First-principles data

Al substituting for Ge (site 6 of 7) in Ge7C (space group Cm) (14.3% Al substitution) was studied in PBEsol, where its a-axis lattice constant equals 12.89 angstrom, its unit-cell edge length b equals 3.576 angstrom, its unit-cell parameter c equals 6.922 angstrom, its mean distance between the dopant and its 4 nearest neighbours equals 2.525 angstrom and its ΔV_atom/V_atom equals -0.623 %.
Within PBEsol, Nb4C3 (space group R-3m) is found to have an a-axis lattice constant of 3.123 angstrom, a unit-cell parameter c of 30.43 angstrom, a volumetric mass density of 7.904 g/cm3, an avg. NN distance rNN of 2.181 angstrom and a shortest nearest-neighbor distance of 2.149 angstrom. In experiments on Nb4C3 (R-3m), a = 3.14, c = 30.1 Å (laitakarite type).
β-FeB (space group Pnma) was studied in PBEsol, where its a-axis lattice constant equals 5.354 angstrom, its unit-cell edge length b equals 2.940 angstrom, its unit-cell parameter c equals 3.969 angstrom, its volumetric mass density equals 7.086 g/cm3, its avg. NN distance rNN equals 1.958 angstrom and its shortest nearest-neighbor distance equals 1.791 angstrom. Experiment gives FeB (Pnma) a = 5.502, b = 2.948, c = 4.06 Å (300 K, diffraction, on the paper's own axes) and a density of 6.75 g/cm³.
Nb2CSb MAX phase was studied in r2SCAN, where its a-axis lattice constant equals 3.385 angstrom, its unit-cell parameter c equals 12.87 angstrom, its volumetric mass density equals 8.310 g/cm3, its avg. NN distance rNN equals 2.400 angstrom and its shortest nearest-neighbor distance equals 2.236 angstrom. Measurements on Nb2CSb (P63/mmc) find a = 3.329, c = 13.21 Å (powder, X-ray diffraction).
Within PBE, Zn substituting for Ga in AuGaTe2 (space group P3m1) (25% Zn substitution) is found to have an a-axis lattice constant of 4.452 angstrom, a unit-cell parameter c of 7.313 angstrom, a mean distance between the dopant and its 4 nearest neighbours of 2.740 angstrom and a ΔV_atom/V_atom of -1.913 %.
Al substituting for Sn in zinc-blende SnGe (1 of 16 replaced) was studied in PBEsol, where its a-axis lattice constant equals 6.093 angstrom, its mean distance between the dopant and its 4 nearest neighbours equals 2.499 angstrom and its ΔV_atom/V_atom equals -1.363 %.
Within rev-vdW-DF2, CrOCl (space group Pmmn) is found to have an a-axis lattice constant of 3.188 angstrom, a unit-cell edge length b of 3.852 angstrom, a unit-cell parameter c of 7.699 angstrom, a volumetric mass density of 3.634 g/cm3, an avg. NN distance rNN of 2.090 angstrom and an average spacing between neighboring layers of 7.699 angstrom. In experiments on it, a = 3.179 Å (on the paper's own axes) and the density is 3.5 g/cm³.
Within PBE, GeSiCSn (space group P3m1) is found to have an a-axis lattice constant of 3.747 angstrom, a unit-cell parameter c of 6.236 angstrom, a volumetric mass density of 5.068 g/cm3, an avg. NN distance rNN of 2.117 angstrom and a shortest nearest-neighbor distance of 1.915 angstrom.
Cl substituting for S (3-fold site) in Sb2S3 (space group R-3m) (1 in 21) was studied in rev-vdW-DF2, where its a-axis lattice constant equals 3.964 angstrom, its unit-cell parameter c equals 27.26 angstrom, its mean distance between the dopant and its 3 nearest neighbours equals 2.928 angstrom and its ΔV_atom/V_atom equals 1.743 %.
Ag substituting for Cu (site 2 of 4) in Co2PtCu4 (space group R3m) (25% Ag-doped, under -3.6% (0001) epitaxial strain) was studied in PBEsol, where its a-axis lattice constant equals 2.485 angstrom, its unit-cell parameter c equals 46.06 angstrom, its mean distance between the dopant and its 12 nearest neighbours equals 2.619 angstrom and its ΔV_atom/V_atom equals 3.716 %.
Pd2Al3 (space group C2/m) (under -1.5% of biaxial strain in the (11-20) plane) was studied in PBEsol, where its a-axis lattice constant equals 7.166 angstrom, its unit-cell edge length b equals 4.245 angstrom and its unit-cell parameter c equals 5.086 angstrom.
Within PBE+D3(BJ), Bi substituting for Te (site 1 of 4) in WMo3Se4Te4 (space group P3m1) (1 of 12 replaced) is found to have an a-axis lattice constant of 3.375 angstrom, a unit-cell parameter c of 26.61 angstrom, a mean distance between the dopant and its 3 nearest neighbours of 2.876 angstrom and a ΔV_atom/V_atom of -0.022 %.
Se substituting for Te (site 3 of 4) in WMoTe4 (space group P21/m) (1 of 16 replaced) was studied in PBE+D3(BJ), where its a-axis lattice constant equals 6.292 angstrom, its unit-cell edge length b equals 3.458 angstrom, its unit-cell parameter c equals 13.46 angstrom, its mean distance between the dopant and its 3 nearest neighbours equals 2.536 angstrom and its ΔV_atom/V_atom equals -0.753 %.
VSiC2 (space group P3m1) was studied in r2SCAN, where its a-axis lattice constant equals 3.115 angstrom and its unit-cell parameter c equals 10.37 angstrom.
Within rev-vdW-DF2, MoSSe (space group P-6m2) is found to have an a-axis lattice constant of 3.232 angstrom and a unit-cell parameter c of 12.67 angstrom.
Sb substituting for Zn (site 1 of 3) in CdZn3Se3Te (space group Cm) (8.33% Sb substitution) was studied in PBEsol, where its a-axis lattice constant equals 15.75 angstrom, its unit-cell edge length b equals 4.116 angstrom, its unit-cell parameter c equals 7.168 angstrom, its mean distance between the dopant and its 4 nearest neighbours equals 2.831 angstrom and its ΔV_atom/V_atom equals 1.414 %.
MgCd2Te3 (space group Imm2) was studied in PBEsol, where its a-axis lattice constant equals 4.584 angstrom, its unit-cell edge length b equals 13.74 angstrom and its unit-cell parameter c equals 6.463 angstrom.
Ta substituting for Nb in NbSiC2 (space group P3m1) (1 of 9 replaced) was studied in PBEsol, where its a-axis lattice constant equals 3.195 angstrom, its unit-cell parameter c equals 5.500 angstrom, its mean distance between the dopant and its 4 nearest neighbours equals 2.068 angstrom and its ΔV_atom/V_atom equals 0.017 %.
Within PBE, Al substituting for Zn (site 1 of 2) in MgZnO2 (space group C2/m) (1 in 9) is found to have an a-axis lattice constant of 13.32 angstrom, a unit-cell edge length b of 3.046 angstrom, a unit-cell parameter c of 6.057 angstrom, a mean distance between the dopant and its 6 nearest neighbours of 1.994 angstrom and a ΔV_atom/V_atom of 0.721 %.
Ti substituting for W in W2B (space group I4/mcm) (1 of 16 replaced) was studied in PBEsol, where its a-axis lattice constant equals 5.540 angstrom, its unit-cell parameter c equals 4.745 angstrom, its mean distance between the dopant and its 15 nearest neighbours equals 2.748 angstrom and its ΔV_atom/V_atom equals -0.210 %.
Within PBEsol, Ni3O4 (space group Fd-3m) is found to have an a-axis lattice constant of 8.012 angstrom, a volumetric mass density of 6.200 g/cm3, an avg. NN distance rNN of 1.891 angstrom and a mean separation ⟨d⟩ between nickel and its 4 closest neighbors of 1.909 angstrom.
La substituting for Hf (site 2 of 2) in Hf2GeSiO8 (space group C2) (1 of 4 replaced) was studied in r2SCAN, where its a-axis lattice constant equals 6.890 angstrom, its unit-cell edge length b equals 10.96 angstrom, its unit-cell parameter c equals 4.869 angstrom, its mean distance between the dopant and its 8 nearest neighbours equals 2.422 angstrom and its ΔV_atom/V_atom equals 7.575 %.
B substituting for Si (site 3 of 5) in Ge3Si5 (space group Cm) (1 of 20 replaced) was studied in LDA, where its a-axis lattice constant equals 14.30 angstrom, its unit-cell edge length b equals 3.811 angstrom, its unit-cell parameter c equals 6.635 angstrom, its mean distance between the dopant and its 4 nearest neighbours equals 2.091 angstrom and its ΔV_atom/V_atom equals -2.891 %.
Within r2SCAN, bcc Li is found to have an a-axis lattice constant of 3.478 angstrom. Experiment gives it a = 3.49 Å (bcc).
O substituting for N (site 1 of 4) in Hf4Ti3N7 (space group R-3m) (3.57% O substitution) was studied in r2SCAN, where its a-axis lattice constant equals 3.129 angstrom, its unit-cell parameter c equals 53.24 angstrom, its mean distance between the dopant and its 6 nearest neighbours equals 2.288 angstrom and its ΔV_atom/V_atom equals 0.124 %.
Within r2SCAN, NbWO4 (space group Cmmm) is found to have an a-axis lattice constant of 6.993 angstrom, a unit-cell edge length b of 7.056 angstrom, a unit-cell parameter c of 2.771 angstrom, a volumetric mass density of 8.276 g/cm3, an avg. NN distance rNN of 1.989 angstrom and a shortest nearest-neighbor distance of 1.947 angstrom.
Within PBE, IrPtO4 (space group Cmmm) is found to have an a-axis lattice constant of 6.416 angstrom, a unit-cell edge length b of 6.449 angstrom, a unit-cell parameter c of 3.202 angstrom, a volumetric mass density of 11.31 g/cm3, an avg. NN distance rNN of 1.984 angstrom and a shortest nearest-neighbor distance of 1.970 angstrom.
Within PBE+D3(BJ), Nb substituting for W (site 4 of 4) in W4S5Se3 (space group P3m1) (1 of 12 replaced) is found to have an a-axis lattice constant of 3.212 angstrom, a unit-cell parameter c of 24.60 angstrom, a mean distance between the dopant and its 6 nearest neighbours of 2.497 angstrom and a ΔV_atom/V_atom of 0.295 %.
NaLuS2 (space group R-3m) was studied in LDA, where its a-axis lattice constant equals 3.807 angstrom, its unit-cell parameter c equals 19.40 angstrom, its volumetric mass density equals 5.364 g/cm3, its avg. NN distance rNN equals 2.686 angstrom and its shortest nearest-neighbor distance equals 2.642 angstrom. As measured, it has a = 3.891 Å (X-ray diffraction).
Within PBE, CoWP (space group Pnma) is found to have an a-axis lattice constant of 5.786 angstrom, a unit-cell edge length b of 3.757 angstrom and a unit-cell parameter c of 6.743 angstrom.
Within PBEsol, N substituting for O in antiperovskite K3AuO (1 of 7 replaced) is found to have an a-axis lattice constant of 5.225 angstrom, a mean distance between the dopant and its 6 nearest neighbours of 2.698 angstrom and a ΔV_atom/V_atom of 1.165 %.
Within PBEsol, Cu substituting for Sn in rock-salt SnTe (space group Fm-3m) (1 of 16 replaced) is found to have an a-axis lattice constant of 6.266 angstrom, a mean distance between the dopant and its 6 nearest neighbours of 2.940 angstrom and a ΔV_atom/V_atom of -0.548 %.